First-principles data

Compound & Space group & Case & Theory & Remark & Result & experiment \\
\hline
CsSeO4 & I41/amd & - & r²SCAN & - & formation energy -0.9 eV/atom & - \\
PtNi6 & C2/m & - & PET-OMat-S (machine-learned potential) & - & formation energy 0.0 eV/atom & - \\
Sn2CGe & P3m1 & (11-20) surface, 3.9 Å film & DFT-LDA & - & surface energy 0.6 J/m2 & - \\
(110) Ni2GeSi surface & Pmm2 & 6.9 Å thick layer & GGA-PBE & - & surface energy 0.8 J/m2 & - \\
(11-20) ZrC surface & R3m & 6.6 Å thick layer & GGA-PBE & - & work function 3.0 eV & ZrC (Fm-3m): work function 3.8 eV \\
Hf3ZrS5Se3 & Pm & sheet, 1 layer & DFT-LDA & - & calculated band gap 0.6 eV & - \\
FeSe & P4/nmm & sheet, 2 layers & revPBE & doubtful & work function 4.1 eV & FeSe (P4/nmm): work function 5.05 eV (on the (001) face, by laser photoemission, on a cleaved crystal) \\
Ba2ZrTiO6 & P4mm & As(O) (next to 1 Ti), 1 out of 24 & r²SCAN & - & net spin moment of the cell 1 μB; largest spin moment on one atom 0.323 μB & - \\